Calculated properties

TaWMoP3 (P-6) by DFT-PBEsol (remark: without LO-TO splitting) → highest Γ-point phonon frequency 427 cm^-1
half-Heusler TiCoSb (F-43m), +2.4% biaxial strain parallel to (001) by DFT-PBEsol (remark: without LO-TO splitting) → highest Γ-point phonon frequency 263 cm^-1; vs lab value: unstrained TiCoSb (half-Heusler, F-43m): highest zone-centre phonon 264 cm⁻¹ (300 K, Raman spectroscopy)
zinc-blende AlP, +1.6% biaxial strain parallel to (110) by DFT-PBEsol (remark: without LO-TO splitting) → highest Γ-point phonon frequency 425 cm^-1; vs lab value: unstrained AlP (zincblende, F-43m): zone-centre TO phonon 54.5 meV
α-Sn (Fd-3m) by AM05 (remark: without LO-TO splitting) → highest Γ-point phonon frequency 181 cm^-1; vs lab value: Sn (diamond cubic (alpha-Sn), Fd-3m): highest zone-centre phonon 198 cm⁻¹ (film, 300 K, Raman spectroscopy)
AgCuAl3 (P3m1) by SevenNet-l3i5 (machine-learned potential) (remark: without LO-TO splitting) → highest Γ-point phonon frequency 266 cm^-1
iron pyrite (FeS2) by DFT-PBEsol (remark: without LO-TO splitting) → highest Γ-point phonon frequency 441 cm^-1; vs lab value: highest zone-centre phonon 430 cm⁻¹ (pyrite, cubic, single crystal, 300 K, micro-Raman)
HfSiC2 (P3m1) by PET-OMAD-S (machine-learned potential) (remark: without LO-TO splitting) → highest Γ-point phonon frequency 778 cm^-1
AlB2-type VB2 (P6/mmm), +1.5% uniaxial deformation along [11-20], cell otherwise fixed by DFT-PBEsol (remark: without LO-TO splitting) → highest Γ-point phonon frequency 929 cm^-1
Ti2RuC (P63/mmc) by MACE-MPA-0 (machine-learned potential) (remark: without LO-TO splitting) → highest Γ-point phonon frequency 520 cm^-1
WTiC2 (Pmm2) by DFT (r2SCAN) (remark: without LO-TO splitting) → highest Γ-point phonon frequency 642 cm^-1
BGaP2 (P-4m2) by DFT-PBEsol (remark: without LO-TO splitting) → highest Γ-point phonon frequency 675 cm^-1
zinc-blende GaP (F-43m) by DFT-PBEsol (remark: without LO-TO splitting) → highest Γ-point phonon frequency 357 cm^-1; vs lab value: highest zone-centre phonon 364.8 cm⁻¹ (far-infrared ellipsometry)
NbCo2Al (P4/mmm) by DFT (r2SCAN) (remark: without LO-TO splitting) → highest Γ-point phonon frequency 359 cm^-1
rock-salt CsCl by DFT-PBEsol (remark: without LO-TO splitting) → highest Γ-point phonon frequency 98 cm^-1; vs lab value: CsCl (Pm-3m): highest zone-centre phonon 101 cm⁻¹ (film, far-infrared transmission)
SrCAs2 (R-3m) by rev-vdW-DF2 (remark: without LO-TO splitting) → highest Γ-point phonon frequency 1054 cm^-1
CsCl-type IrGa by PET-OMAD-S (machine-learned potential) (remark: without LO-TO splitting) → highest Γ-point phonon frequency 179 cm^-1